Crystal  Symmetry  Case  Functional  Volume [Å³/atom]  measured
chalcopyrite AgInSe2  I-42d  -  r2SCAN meta-GGA  28.1  volume = 27.00 Å³/atom (diffraction)
In7GaAs8  Pm  -2.25% biaxial strain in the (001) plane  r2SCAN meta-GGA  26.9  -
cubic BaTiO3  Pm-3m  -0.75% biaxial strain in the (110) plane  DFT (PBE)  12.9  unstrained BaTiO3 (Pm-3m): volume = 13.61 Å³/atom (diffraction)
GaS  P63mc  -  PBE+D3(BJ)  21.7  GaS (P63/mmc): volume = 21.57 Å³/atom (diffraction)
mercury sulfide  P6_3mc  -1% uniaxial strain along [11-20]  DFT (PBEsol)  25.4  unstrained HgS (F-43m): volume = 25.05 Å³/atom (diffraction)
Sc2YN3  Immm  -  r2SCAN meta-GGA  12.5  -
K4ZnP2  C222_1  +1.5% biaxial strain in the (001) plane  r2SCAN meta-GGA  32.0  unstrained K4ZnP2 (R-3m): volume = 34.53 Å³/atom (diffraction)
W2MoS9  Cmmm  -  DFT (PBEsol)  27.3  -
beta-magnesium hydride  Pa-3  -  LAK  9.1  MgH2 (P42/mnm): volume = 10.27 Å³/atom (diffraction)
Nb4AsP3  C2  +1% biaxial strain in the (010) plane  PET-MAD-S 1.6 (machine-learned potential)  16.6  -
SrAg2Si2  I4/mmm  -  DFT (PBEsol)  19.5  volume = 20.11 Å³/atom (diffraction)
MoSi2-type TaNi2  -  at 9 GPa  PET-OMAD-S (machine-learned potential)  12.3  TaNi2 (I4/mmm) at ambient pressure: volume = 13.23 Å³/atom (diffraction)